According to HSE06, CdBiTlCl<sub>6</sub> (space group P-31c) has a calculated E<sub>g</sub>^dir of 4.32 eV, a calculated band gap in the presence of spin-orbit coupling of 3.20 eV and a calculated E<sub>g</sub>^dir (with SOC) of 3.20 eV. At the r2SCAN+rVV10 level, VTe<sub>4</sub>At (space group P-1) shows a calculated E<sub>g</sub>^dir of 0.57 eV and a calculated band gap in the presence of spin-orbit coupling of 0.18 eV. At the HSE06 level, NpYGe<sub>2</sub>O<sub>8</sub> (space group I-4m2) shows a calculated E<sub>g</sub>^dir of 2.58 eV. According to HSE06, MoFe<sub>2</sub>Sr<sub>3</sub>O<sub>9</sub> (space group P-3m1) has a calculated E<sub>g</sub>^dir of 3.08 eV. According to HSE06, Sn5W8O22 (space group P63/m) has a calculated E<sub>g</sub>^dir of 2.38 eV and a calculated band gap in the presence of spin-orbit coupling of 2.28 eV. According to r2SCAN+rVV10, RbBeScTe3 (space group Cmcm) has a calculated E<sub>g</sub>^dir of 1.21 eV and a calculated band gap in the presence of spin-orbit coupling of 0.95 eV. According to HSE06, Ni(IO3)2·4H2O (space group P21/c) has a calculated E<sub>g</sub>^dir of 5.01 eV and a calculated band gap in the presence of spin-orbit coupling of 4.86 eV. At the GW (G0W0 from r2SCAN) level, Li2O2 (space group C2/m) shows a calculated E<sub>g</sub>^dir of 6.91 eV, a quasi-particle pole strength at the valence band top of 0.78 and a quasiparticle weight at the conduction band minimum of 0.81. In the lab, Li2O2 (P63/mmc) shows an optical gap of 3.0 eV (powder, 295 K, UV/Vis diffuse reflectance). According to HSE06, K2CoCl4 (space group P21/c) has a calculated E<sub>g</sub>^dir of 4.75 eV. According to GW (G0W0 from r2SCAN), CrF<sub>3</sub> (space group R-3c) has a calculated E<sub>g</sub>^dir of 5.92 eV, a calculated band gap in the presence of spin-orbit coupling of 5.89 eV, a quasi-particle pole strength at the valence band top of 0.74 and a quasiparticle weight at the conduction band minimum of 0.74. According to r2SCAN+rVV10, AuSbSe<sub>2</sub> (space group R-3m) has a calculated E<sub>g</sub>^dir of 1.47 eV and a calculated band gap in the presence of spin-orbit coupling of 0.44 eV. According to HSE06, C<sub>14</sub>H<sub>9</sub>ClN<sub>2</sub>O<sub>2</sub> (space group P2<sub>1</sub>) has a calculated E<sub>g</sub>^dir of 3.88 eV and a calculated band gap in the presence of spin-orbit coupling of 3.82 eV.